First-principles data

Calculations on Ni2Ga3 (P-3m1) with PBE yield a formation enthalpy of -0.41 eV atom⁻¹. With r2SCAN, we obtain for Ti2HfN3 (I4/mmm, #139) a compression modulus of 278 GPa. With PET-OMAD-S (machine-learned potential), we obtain for SnMoSe4 (I-4) a C11 of 18.58 GPa, a C12 of 10.94 GPa, a C13 of 12.31 GPa, a C33 of 24.91 GPa and a C44 of -11.43 GPa. Calculations on AlNiCuTa (P4mm, #99) with r2SCAN yield a C13 of 151.7 GPa, a C33 of 242.7 GPa, a C44 of 127.1 GPa and a Poisson's ratio (Hill) of 0.330. Calculations on Cs2RbI3 (P-3m1) with PBEsol yield a cell volume per atom of 44.6 Å3/atom. Experiment gives unstrained PdHf2 (I4/mmm) a volume of 19.48 Å³/atom (diffraction). With r2SCAN, we obtain for PdHf2 (I4/mmm, #139) (ε_biax = +1% in the (001) plane) a cell volume per atom of 19.4 Å3/atom. Calculations on ordered In0.5Al0.5N (P3m1, #156) with PBEsol+D3(BJ) yield a hole effective mass (harmonic mean over directions) of 0.400 m0. Calculations on ZnCa2As2 (I4/mmm, #139) with PBEsol+D3 (remark: without LO-TO splitting) yield a highest optical phonon frequency at Γ of 330 cm⁻¹. Calculations on AgAl (P213) with PBE yield a near-Fermi-level density of states (DOS, window half-width ≈ 0.2 eV) of 0.243 states/eV per atom. As measured, Al2LaGe2 (P-3m1) has a volume of 22.43 Å³/atom (diffraction). With r2SCAN, we obtain for Al2LaGe2 (P-3m1, #164) a cell volume per atom of 22.5 Å3/atom. With BLYP, we obtain for Ti2CN (R3m) a cell volume per atom of 13.0 Å3/atom. Calculations on AlInCu2O4 (R-3m, #166) with LDA yield a me* of 0.53 m0.